First-principles data

At the PET-OMat-S (machine-learned potential) level, Si3Ge2 [R-3m] (remark: doubtful: it includes the strain energy of another functional's geometry) shows a formation energy of 0.53 eV per atom.
According to DFT (r2SCAN), HfGe₄SiN₈ [R3m, No. 160] (-0.8% (101̄0) biaxial strain) has a lattice constant c of 14.21 Å, a density of 7.118 g/cm³, a mean distance to the nearest neighbour of 1.922 Å, a shortest distance from N to its first shell of neighbours of 1.872 Å, a longest distance from N to its first shell of neighbours of 2.042 Å and a strain normal to the (10-10) plane of 0.590 %.
According to PW91, tetragonal barium titanium oxide [P4mm, No. 99] (+0.5% (001) biaxial strain) has a volume of 13.3 Å³ per atom. When unstrained BaTiO3 (P4mm) is measured, the volume is 12.86 Å³/atom (diffraction).
At the DFT-PBE level, Pb3HfNb2O9 [Cmmm] (+3% uniaxial strain along [010]) shows a volume of 14.0 Å³ per atom.
According to GW (G0W0@LDA), rock-salt potassium iodide (at 3 GPa) has a calculated band gap of 6.31 eV. Experiment gives KI (B1 (NaCl-type), Fm-3m) at ambient pressure a band gap of 6.2 eV.
At the DFT-PBE level, zinc-blende CdSe [F-43m] (+3% uniaxial strain along [001], other dimensions held) shows a lowest optical phonon at the zone centre (negative if imaginary) of 147.0 cm⁻¹.
According to DFT-PBE, rock-salt potassium fluoride has a volume of 19.9 Å³ per atom. When it is measured, the volume is 19.11 Å³/atom (diffraction).
According to DFT-PBEsol, LiMg₂Ag [Fm3̄m, No. 225] (uniaxially strained by +1.5% along [111]) has a density of states within about 0.2 eV of the Fermi level of 0.336 states/eV per atom, a mean Fermi velocity of 10.43 10⁵ m/s, an energy relative to the unstrained cell of 1.142 meV/atom and a uniaxial stress, positive in tension of 1.462 GPa.
According to DFT-PBEsol, metallic rhodium [Fm3̄m, No. 225] has an elastic constant C44 of 208.9 GPa, a Poisson's ratio (Hill average) of 0.253, a longitudinal speed of sound in a polycrystal of 6.449 km/s, a transverse speed of sound in a polycrystal of 3.709 km/s and an elastic Debye temperature of 513.4 K. As measured, it has a C44 of 184.1 GPa (single crystal, 300 K), a Poisson's ratio of 0.26 (fcc, 298 K, annealed), a longitudinal speed of sound of 6.194 km/s (298 K), a transverse speed of sound of 3465 m/s (polycrystal, 293 K) and a Debye temperature of 480 K (compiled low-temperature limit).
At the SCAN level, NaSr₂CBr [P4mm, No. 99] (remark: doubtful: it includes the strain energy of another functional's geometry) shows a formation energy of -0.32 eV per atom.
At the DFT (r2SCAN) level, PbGe [P6₃mc, No. 186] (+1.5% (112̄0) biaxial strain) shows a density of states within about 0.2 eV of the Fermi level of 0.122 states/eV per atom, an energy relative to the unstrained cell of 3.386 meV/atom and a mean in-plane stress, positive in tension of 1.250 GPa.
At the rev-vdW-DF2 level, WOSe [P6̄m2, No. 187] (uniaxially strained by -3% along [0001]) shows a volume of 15.3 Å³ per atom.
According to GW (G0W0@LDA), tellurium [P3₁21, No. 152] has a calculated smallest direct gap of 0.649 eV. As measured, Te (P3121) has a band gap of 0.33 eV (298 K).
According to PET-OMat-S+D3(BJ) (machine-learned potential), rhombohedral indium sesquioxide has a volume of 13.0 Å³ per atom. In experiments on it, the volume is 12.61 Å³/atom (diffraction).
At the LDA (VWN) level, a 2D form of SnIn₂Se₄ shows a density of states within about 0.2 eV of the Fermi level of 0.269 states/eV per atom.
At the DFT (r2SCAN) level, BaHF [F-43m] shows a volume of 20.4 Å³ per atom.
At the DFT (r2SCAN) level, Al₇P₃As₂Sb₂ [R3m, No. 160] (-4.5% (0001) biaxial strain) shows an energy relative to the unstrained cell of 52.50 meV/atom and a mean in-plane stress, positive in tension of -8.040 GPa.
According to WC, VNb5N6 [P-6m2] has a calculated band gap of 0.00 eV.
According to PW91, a 2D form of Ga₂NCl has an electron effective mass of 0.27 electron masses.
At the PET-MAD-S 1.6 (machine-learned potential) level, Sn₄Ge₄SeTe₇ [Cm, No. 8] shows a volume of 30.4 Å³ per atom.
According to hybrid DFT (HSE06), Cr₄OS₃I₄ [Pmm2, No. 25] has a magnetic moment of 1.00 μB per atom.
At the DFT-PBEsol level, LaScAl₂O₆ [Imm2, No. 44] shows a hole mass (harmonic mean over directions) of 1.099 m_e.
At the DFT-PBE level, Ga2AlInO6 [R3] (-3% biaxial strain in the (0001) plane) shows a volume of 10.0 Å³ per atom.
According to HSE06@PBE, Mg₂SnGeO₆ [R3, No. 146] (+1.5% shear, axes [0001] and [112̄0]) has a calculated smallest direct gap of 4.722 eV.